Simulation summary

With hybrid DFT (HSE06), we obtain for monoclinic Sr$_2$SiS$_4$ in No. 11 a computed band-gap energy of 3.95 eV. As measured, it has a band gap of 4.35 eV (monoclinic P21/m, powder, diffuse reflectance).

Calculations on interstitial F in AlRuO4 in P21/c with DFT (r2SCAN) (remark: with one O atom pushed out of its site) yield a V(host + one F atom) − V(host) of 9.1 Å3.

Calculations on tetragonal HfSiS in No. 129 with DFT (r2SCAN) yield a frequency of the highest optical mode at q = 0 neglecting LO–TO splitting of 356 1/cm.

With r²SCAN+rVV10, we obtain for monoclinic Bi$_5$Se$_5$S$_2$ in No. 12 a heat of formation of -0.37 eV per atom.

Calculations on a dilute Zn impurity in orthorhombic RuN$_2$ in No. 58 with DFT (r2SCAN) yield a dissolution energy of zinc of 0.23 eV, a ΔH$_{sol}$(Zn) at saturation of 0.47 eV and a relaxation volume of the Zn solute of 1.5 Å3.

With an optimally tuned hybrid (PBE-based), we obtain for monoclinic Sr$_2$ScSbO$_6$ a tuned fraction of short-range exact exchange of 26.3 % and a Wannier spread Ω of the orbital used for tuning of 1.11 Å².

With DFT (r2SCAN), we obtain for orthorhombic Ta$_3$AlC (130) in No. 63 (remark: on (130), with the saddle 0.61 eV below the gas) a dissociative adsorption barrier of gas-phase H$_2$ (r2SCAN) of 0 eV.

Calculations on cubic MgPdTe (110) in No. 216 with DFT (r2SCAN) (remark: on (110), O next to Mg, H to Te) yield a dissociative adsorption barrier of gas-phase H$_2$O (r2SCAN) of 0.16 eV, a ΔE‡_diss(H$_2$O*, r²SCAN) of 1.12 eV, a r2SCAN transition-state energy for H$_2$O dissociation of 0.16 eV and a dissociative chemisorption energy of H$_2$O with fragments on neighbouring sites at the r²SCAN level of 0.15 eV.